Computed values

| Crystal | Symmetry | System | Method | Calculated band gap [eV] | experiment |
|---|---|---|---|---|---|
| InS2Ta | #187 | - | GGA-PBE | 0.0 | - |
| BrCsF | #139 | (001) in-plane biaxial strain of +1.5% | HSE06@PBE | 3.9 | - |
| C4NbTa3 | #12 | [010] axis strained by +1.6%, remaining dimensions unchanged | WC | 0.0 | - |
| LaO8ScTa2 | #8 | - | GGA-PBEsol | 3.3 | - |
| Au2InSnSb2 | R3m | +1.5% uniaxial strain along [0001] | r2SCAN+rVV10 | 0.0 | - |
| lanthanum aluminate | #140 | - | HSEsol | 4.9 | LaAlO3 (perovskite, R-3c): band gap 5.6 eV |
| Na2TaNbO6 | R3 | +2% biaxial strain in the (0001) plane, other dimensions held | HSE06@PBE | 4.4 | - |
| Ga2PAs | P213 | - | GGA-PBEsol | 0.0 | Ga2PAs (alloy, F-43m): band gap 2.0 eV (300 K) |
| Ge5N8Si | #166 | (0001) in-plane biaxial strain of -1.6% | PBE0@PBE | 4.1 | - |
| ZnBiAlS4 | I-4 | - | HSE06@PBE | 1.6 | - |
| Sn2S2SeTe | P3m1 | P3m1 order with 40% unlike pairs | PBE+D3(BJ) | 0.0 | - |
| Ge3O8Si | #12 | - | PBE0@PBE | 4.9 | - |